DFT results

r²SCAN gives Hf₅CP₂N₂ in Cm a volume of 14.3 Å³ per atom.
Measurements on CrAs (Pnma) find a volume of 15.57 Å³/atom (diffraction). GGA-PBE predicts that the chromium arsenide CrAs in Pnma has a volume of 15.9 Å³ per atom.
PBE+D3(BJ) predicts that ZrSnS2Se2 in Pm has a volume of 23.9 Å³ per atom.
LDA predicts that the rhenium tungsten oxide ReW₂O₉ in P3̄m1 has a volume of 13.5 Å³ per atom.
MACE-MPA-0 (machine-learned potential) predicts that the silver aluminum gallium telluride Ag₂AlGaTe₄ in I4̄ has a volume of 31.7 Å³ per atom.
When Pt2CdZn (P4/mmm) is measured, the volume is 15.22 Å³/atom (diffraction). LDA predicts that Pt₂CdZn intermetallic in P4/mmm has a volume of 14.9 Å³ per atom.
PET-OMat-S (machine-learned potential) gives TaW intermetallic in Cmme a volume of 17.1 Å³ per atom.
GGA-PBE predicts that LaAgAl₃ intermetallic in I4mm has a volume of 21.3 Å³ per atom.
GGA-PBE gives the titanium nickel palladium silicide Ti₅Ni₂PdSi₈ in Pm a volume of 14.3 Å³ per atom.
MACE-MPA-0+D3(BJ) (machine-learned potential) gives Sb₂STe₂ in R3m a volume of 28.4 Å³ per atom.
As measured, SiO2 (P3221) has a volume of 12.55 Å³/atom (diffraction). BKS (force field) predicts that alpha-quartz SiO₂ has a volume of 12.7 Å³ per atom.
PET-OMat-S (machine-learned potential) gives Ga₄AlAs₄Sb in Imm2 a volume of 24.9 Å³ per atom.